1. rock-salt VN [Fm-3m]: DFT (LDA) D(E) averaged from about 0.2 eV below to about 0.2 eV above E$_{F}$ 0.778 states/eV per atom, Voigt–Reuss–Hill shear modulus 182.9 GPa, Young's modulus (Voigt–Reuss–Hill average) 469.5 GPa, stiffness matrix element C11 739.2 GPa, stiffness matrix element C12 171.9 GPa, stiffness matrix element C44 135.4 GPa [experiment: shear modulus 159 GPa (isotropic average), Young's modulus 380 GPa (cubic, 298 K); VN (Fm-3m): C12 135 GPa (film, line-focus acoustic microscopy); VN (cubic, Fm-3m): C11 530 GPa (epitaxial single-crystal film on MgO(001), 1.2 um thick, SAW velocity directional variation), C44 138 GPa (epitaxial single-crystal film on MgO(001), 1.2 um thick, SAW velocity directional variation)]